Within r2SCAN+rVV10, Ba2Fe2O5 in I-42m is found to have a net spin moment of 0.0 μ_B/atom.
BeNiCo3O8 in R3m was studied in r2SCAN+U, where its net spin moment equals 0.0 μ_B/atom.
Within DFT-r2SCAN, Mg(HSO₄)₂·H₂O in P2/c is found to have an optical dielectric constant calculated with r2SCAN of 2.28.
BaSrScNbO6 in P42/m was studied in DFT-HSE06, where its E_form equals -3.2 eV per atom.
Within DFT-r2SCAN, Y₃NF₆ in Fd3̄m is found to have a volume of 14 A^3/atom.
Within DFT-r2SCAN, Sr2Pd3Au3Ga4 in P6/mmm is found to have a density of 9.61 g/cc, an energy above the convex hull of competing phases of 66 meV per atom and a DOS at the Fermi level of 0.43 per eV per atom.
NaAlS₂ in Pna2₁ was studied in DFT-r2SCAN, where its density equals 2.07 g/cc, its energy above the convex hull of competing phases equals 7 meV per atom and its cohesive energy E_c equals 4.06 eV per atom.
Within r2SCAN+rVV10, Eu₂(SO₄)F₂ in C2/c is found to have an E_form of -3.0 eV per atom.
Within r2SCAN+rVV10, CsPO₃ in P2₁/c is found to have an E_form of -2.5 eV per atom. As measured, CsPO3 (P21/c) has a formation enthalpy of -1241 kJ/mol (298.15 K, National Bureau of Standards evaluation).
ordered Cs₂.₅Na₀.₅As in R3̄m was studied in r2SCAN+rVV10, where its net spin moment equals 0.0 μ_B/atom.
SrSi2 in P4332 was studied in DFT-r2SCAN, where its density equals 3.41 g/cc, its energy above the convex hull of competing phases equals -31 meV per atom, its cohesive energy E_c equals 4.13 eV per atom and its DOS at the Fermi level equals 0.11 per eV per atom. Experiment gives it a density of 3.401 g/cm³ (X-ray).
BaDy₂NiO₅ in Immm was studied in PBEsol+DMFT at 600 K, paramagnetic (remark: 4f moments left out; 4f levels left out), where its largest DMFT instantaneous local moment m_inst along the spin quantisation axis equals 1.90 μB, its largest PM-state long-lived site magnetic moment along one axis calculated with DMFT equals 1.8 μB and its PM-phase electronic gap within DMFT equals 2.6 eV.
Within DFT-r2SCAN, BaNiH3 in Pm-3m is found to have a bulk modulus B_0 of 74 GPa.
Within DFT-r2SCAN, Ag₄In₃Sn₂ in P6₃/mmc is found to have a density of 8.01 g/cc, an energy above the convex hull of competing phases of 79 meV per atom, a cohesive energy E_c of 2.77 eV per atom and a DOS at the Fermi level of 0.34 per eV per atom.
Within DFT-PBE, spinel CdCr₂Se₄ is found to have a volume of 23 A^3/atom. Experimentally, it has a volume of 22.12 Å³/atom (diffraction).
Ca₂SbN₃ in C2/m was studied in DFT-r2SCAN, where its volume equals 13 A^3/atom.
NaMnCl₄ in Fdd2 was studied in r2SCAN+U, where its largest atom-resolved magnetic moment equals 3.77 μB, its μ_0M_s equals 0.32 T and its magnetic energy difference ΔE = E_other − E_FM (lowest-energy other order) equals 6 meV per magnetic atom.
LiSrCa₃C₆N₃ in R3m was studied in DFT-r2SCAN, where its net spin moment equals 0.0 μ_B/atom.
Within DFT-r2SCAN, NbCo₄Be₂Si₂ in P4/nmm is found to have a computed energy gap of 0.0 eV.
Within PBE+U, Mn(SO₄)(OH) in C2/c is found to have a density of 2.96 g/cc.
BaSrAsI in R3m was studied in DFT-r2SCAN, where its optical dielectric constant calculated with r2SCAN equals 5.37.
Li₃FeF₆ in P3̄1c was studied in r2SCAN+U, where its net spin moment equals 0.0 μ_B/atom.
Within r2SCAN+U, CrTi₂O₆ in C2/m is found to have an energy above the convex hull of competing phases of 45 meV per atom.
ordered Hg₀.₅Cd₀.₅O in Cm was studied in DFT-r2SCAN, where its density equals 9.11 g/cc and its cohesive energy E_c equals 2.64 eV per atom.